Computed values

Within PBE+D3(BJ), NaC (Immm) is found to have a volume per atom of 17 Å³/atom. Measurements on it find a volume of 18.05 Å³/atom (diffraction).

Within PET-OMat-S (machine-learned potential), tetragonal LiMnPO4 (I-4, tetragonal) is found to have a volume per atom of 13 Å³/atom. When LiMnPO4 (Pnma) is measured, the volume is 10.81 Å³/atom (diffraction).

Within SevenNet-l3i5 (machine-learned potential), Rb2SnF6 (P-3m1) is found to have a volume per atom of 18 Å³/atom.

Y4AlGaN6 (R3) was studied in DFT (PBEsol), where its volume per atom equals 15 Å³/atom.

Within DFT (PBE), Sc3In2N5 (C2/m) is found to have a volume per atom of 12 Å³/atom.

Sr3Sc2S6 (I4/mmm) was studied in PET-MAD-S 1.6 (machine-learned potential), where its volume per atom equals 26 Å³/atom.

tetragonal AgInSe2 was studied in DFT (PBEsol), where its volume per atom equals 27 Å³/atom. As measured, it has a volume of 27.00 Å³/atom (diffraction).

rhombohedral InGaAsSb (R3m, rhombohedral) was studied in DFT (PBEsol), where its volume per atom equals 29 Å³/atom.

Within PET-OMat-S (machine-learned potential), trigonal PtSeTe (P3m1, trigonal) is found to have a volume per atom of 24 Å³/atom.

NiIr (P4/mmm) was studied in SevenNet-0 (machine-learned potential), where its volume per atom equals 13 Å³/atom.

Within PBE+D3(BJ), trigonal MoSeTe (P-3m1, trigonal) is found to have a volume per atom of 22 Å³/atom.

Within PET-OMat-S+D3(BJ) (machine-learned potential), trigonal SbI3 is found to have a volume per atom of 40 Å³/atom. When it is measured, the volume is 42.20 Å³/atom (diffraction).

tetragonal Re2WMoO12 (P4mm, tetragonal) was studied in DFT (PBE), where its volume per atom equals 14 Å³/atom.

orthorhombic AgInS2 was studied in r²SCAN+rVV10, where its volume per atom equals 24 Å³/atom. Measurements on it find a volume of 24.22 Å³/atom (diffraction).

Within DFT (PBEsol), monoclinic Cd4SSe3 (Cm, monoclinic) is found to have a volume per atom of 27 Å³/atom.

Within PBE+D3(BJ), Bi2O2ClBr (P21/m) is found to have a volume per atom of 20 Å³/atom.